First-principles data

At the r2SCAN meta-GGA level, trigonal NaLiCl2 (P3m1) shows a calculated E_gap of 5.64 eV.
According to r2SCAN meta-GGA, ZnGa2SiAs4 (I-42m) has a calculated E_gap of 1.25 eV.
According to r2SCAN+U, Tb2Ni2O7 (Fd-3m) (remark: 4f levels left out) has a calculated E_gap of 0.81 eV.
According to r2SCAN meta-GGA, tetragonal V2Mn5Co2Ga3 (I4mm) has a calculated E_gap of 0.00 eV.
According to G0W0 with spin-orbit coupling, PtHfS4 (R-3m) has a calculated E_gap of 1.83 eV.
According to r2SCAN meta-GGA, orthorhombic Tc11Ge (Pmm2) (NSP calculation) has a calculated E_gap of 0.00 eV.
At the r2SCANh level, monoclinic Li2AgAuS2 (C2/m) shows a calculated E_gap of 2.28 eV.
According to DD-RSH-CAM with spin-orbit coupling, triclinic HgBe4I10 (P1) has a calculated E_gap of 5.25 eV.
At the r2SCAN meta-GGA level, tetragonal Ag2GaAlTe4 (I-4) shows a calculated E_gap of 1.16 eV.
According to HSE06 hybrid DFT, monoclinic RuSbAs (P2_1/c) has a calculated E_gap of 0.74 eV.
According to r2SCAN meta-GGA, layered perovskite Sr2Nb2O7 (Cmc2_1) has a calculated E_gap of 3.21 eV. In the lab, it shows a band gap of 3.9 eV (layered perovskite).
According to r2SCAN meta-GGA, hexagonal In (P6_3/mmc) has a calculated E_gap of 0.00 eV. Experimentally, In (phase not stated) has a band gap of 0 eV (a metal, no gap).
According to B3LYP, Cu3TaSe4 (P-43m) has a calculated E_gap of 2.94 eV. When it is measured, the band gap is 2.43 eV (powder, optical absorption).
At the r2SCAN meta-GGA level, tetragonal NaCu2Ga8 (I4/mmm) shows a calculated E_gap of 0.00 eV.
According to HSE06 hybrid DFT, tetragonal AcOI (P4/nmm) has a calculated E_gap of 4.81 eV.
At the HSE06 hybrid DFT level, rhombohedral Zn3FeTi4O12 (R3) shows a calculated E_gap of 2.12 eV.
At the r2SCAN meta-GGA level, Sc2B2Se (R-3m) shows a calculated E_gap of 0.00 eV.
According to GW (G0W0@r2SCAN), 3R-AgScO2 (start: r²SCAN) has a calculated E_gap of 3.70 eV. In experiments on AgScO2 (R-3m), the optical gap is 3.8 eV (powder, diffuse reflectance).
According to HSE06 hybrid DFT, orthorhombic Ca2AgBiTe4 (Cmmm) has a calculated E_gap of 0.41 eV.
According to r2SCAN+U, β'-Sm2Mo3O12 (remark: 4f levels left out) has a calculated E_gap of 4.07 eV.
At the r2SCAN meta-GGA level, rhombohedral ScAl2V8(BO3)11 (R32) shows a calculated E_gap of 0.58 eV.
According to HSE06 hybrid DFT, orthorhombic KMgBr3 (Pnma) has a calculated E_gap of 5.23 eV.
According to HSE06 hybrid DFT, Cs2HgZnP2 (C2/m) has a calculated E_gap of 1.22 eV.
At the HSE06 hybrid DFT level, monoclinic NaBa2Cu3S5 (C2/m) shows a calculated E_gap of 1.56 eV.
At the r2SCAN meta-GGA level, tetragonal TiW7C (P4/mmm) shows a calculated E_gap of 0.00 eV.
At the r2SCAN+rVV10 level, monoclinic La8Mg2P3S6 (P2/m) shows a calculated E_gap of 0.00 eV.
According to HSE06 hybrid DFT, rhombohedral LaSmCu2O4 (R-3m) (remark: 4f levels left out) has a calculated E_gap of 3.84 eV.
According to HSE06 hybrid DFT, tetragonal LiCu3H4 (I-42m) has a calculated E_gap of 1.33 eV.
At the r2SCANh level, cubic In6RuSi2O8 (Fm-3m) shows a calculated E_gap of 0.97 eV.
At the HSE06 hybrid DFT level, monoclinic CuCrS2 (P2_1/m) shows a calculated E_gap of 1.72 eV. As measured, CuCrS2 (R3m) has a band gap of 0.83 eV (nanostructure, UV-vis-NIR absorption).
At the HSE06 hybrid DFT level, tetragonal Mg2ZnS3 (I-4m2) shows a calculated E_gap of 3.99 eV.
According to HSE06 hybrid DFT, ZrSn7O16 (P2/m) has a calculated E_gap of 3.12 eV.